Computed values

Experiment gives unstrained MgO (Fm-3m) a volume of 9.34 Å³/atom (diffraction). DFT-PBE gives magnesium oxide (MgO) (Fm-3m, No. 225) (+3% equibiaxial strain in (001)) a volume of 10.0 Å³ per atom.